At the PET-OMAD-S (machine-learned potential) level, C3Hf4N (space group Cmmm, orthorhombic) (remark: without LO-TO splitting) shows a maximum zone-center phonon frequency (no LO-TO splitting) of 683 1/cm.
At the LDA level, Al2As6Ga3In (space group C2, monoclinic) shows a calculated E_gap of 0.31 eV.
According to PBE, simple cubic bismuth has a density of 9.876 g/cm3, a mean distance to the closest neighbouring atom of 3.275 Å, a lattice constant a of 3.275 Å and a ⟨d⟩ from the Bi site to its 6 NNs of 3.275 Å. Measurements on Bi (R-3m) find a density of 9747 kg/m³ (293 K).
According to PBEsol, Ba2O6TaTi (space group Fm-3m, cubic) has a bulk elastic modulus of 180 GPa.
According to LDA, cubic BaSnO3 (space group Pm-3m) has a mean atomic volume of 13.7 Å3/atom. Experiment gives it a volume of 13.87 Å³/atom (diffraction).
At the PBE level, CoGeIrSi (space group P21, monoclinic) shows a lattice constant a of 4.708 Å, a cell length b of 4.658 Å, a cell parameter along the c axis of 4.766 Å, a density of 11.18 g/cm3, a mean distance to the closest neighbouring atom of 2.400 Å and a conventional unit-cell parameter β of 90.89 deg.
According to PBE+D3(BJ), LaAl2 (space group Cmmm) has a N(E) within ~0.2 eV of EF of 0.601 states/eV per atom.
According to PBE, vanadium dioxide (space group I4/m, tetragonal) (at p = 15 GPa) has a total magnetic moment per atom of 0.33 μB per atom.